Calculated properties

beta-MnO2 (P42/mnm), (100) surface, 11.1 Å film
functional: PBEsol
remark: not the ground state
electron work function: 6.91 eV
experiment: MnO2 (β, P42/mnm): work function 5.38 eV (pyrolytic, n-type, high vacuum after heat treatment)

W₆Mo (112̄0) surface (R3̄), d_slab = 17.9 Å
functional: MS2
N(E) within ~0.2 eV of EF: 0.604 states/eV per atom

potassium tetrafluoroaluminate (100) surface (I4̄m2), d_slab = 11.0 Å
functional: PBEsol
calculated Eg: 6.31 eV

zinc-blende gallium bismuthide
functional: PBEsol
N(E) within ~0.4 eV of EF: 0.107 states/eV per atom

Ni3In2Bi2 (C2/m)
functional: PET-OMat-S (machine-learned potential)
B0: 84 GPa

HfNF (001) surface (P1̄), d_slab = 10.6 Å
functional: PBE
surface energy σ: 1.30 J/m2

ordered PtS₀.₂SeTe₀.₈ (Cm)
functional: PBE
N(E) within ~0.4 eV of EF: 0.297 states/eV per atom

C15b Laves phase MgCu₄Sn, neutral nitrogen interstitial, pure-element reservoirs, 24-atom supercell
functional: PBE+D3(BJ)
remark: doubtful: it includes the strain energy of another functional's geometry
ΔEf: 2.39 eV

ordered Ta₀.₅Nb₀.₅Co₂ (F4̄3m), hafnium dopant on a tantalum site, 1/4 substitution
functional: LDA
remark: doubtful: the run may have ended in a false, metastable or unconverged electronic or spin state
M_tot per cell: 1.012 Bohr magnetons
maximum local spin moment: 0.066 Bohr magnetons

ordered In₀.₇₅Al₀.₂₅P (010) surface (Cm), d_slab = 8.3 Å
functional: PBE
surface energy σ: 0.62 J/m2

RuCoNi (112̄0) surface (P3m1), d_slab = 6.5 Å
functional: PBE
electron work function: 4.49 eV

NbRuCoAl (110) surface (P4mm), d_slab = 4.3 Å
functional: PBEsol
electron work function: 4.64 eV

Sn4S7Se (R3m), neutral F interstitial, 24-atom cell
functional: PBE
calculated largest energy gap near the Fermi level: 0.644 eV
calculated occupied-unoccupied gap: 0.000 eV

orthorhombic germanium monosulfide (Pnma), two-dimensional crystal, 3 layers thick
functional: rVV10
remark: doubtful
conduction-band effective mass: 1.69 m0

SnPb₃SSe₂Te (Pmmm)
functional: LDA
E_form: -0.45 eV/atom

Ba₂CuScO₄ (P4/mmm), neutral vacancy on the copper sublattice, 32-site supercell
functional: PBE
M_tot per cell: 0.956 Bohr magnetons
maximum local spin moment: 0.182 Bohr magnetons

ordered TiSi₀.₅Ge₁.₅ (100) surface (C2), d_slab = 6.4 Å
functional: PBEsol
N(E) within ~0.2 eV of EF: 0.667 states/eV per atom

InAlZnO₄ (Cm)
functional: PBE
lattice constant a: 5.705 Å
lattice parameter b: 3.295 Å
unit cell dimension c: 8.859 Å
density: 5.537 g/cm³
nearest-neighbor distance averaged over all atoms: 1.969 Å
mean In–neighbor distance (6 nearest neighbors): 2.202 Å

Pb2SnTiO6 (P4mm), neutral Sn-on-Pb antisite (12-fold site), 30-atom cell, from the pure elements
functional: PBEsol
ΔEf: 0.25 eV

NaAgCO₃ (P6₃/mmc)
functional: PBE
conduction-band effective mass: 0.46 m0

α-tin, neutral oxygen interstitial, 32-site supercell
functional: LDA
N(E) within ~0.4 eV of EF: 0.081 states/eV per atom

matlockite-type BaFCl
functional: PET-OMAD-S (machine-learned potential)
average volume per atom: 22.7 Å³/atom
experiment: volume 23.25 Å³/atom (diffraction)

Sn₄CuAu₃ (P3̄m1)
functional: r2SCAN
remark: doubtful: it includes the strain energy of another functional's geometry
mixing energy relative to SnCu and SnAu in the P63/mmc structure: -11.71 meV atom⁻¹

GeSi₅ (C2/m)
functional: PET-OMat-S (machine-learned potential)
average volume per atom: 20.9 Å³/atom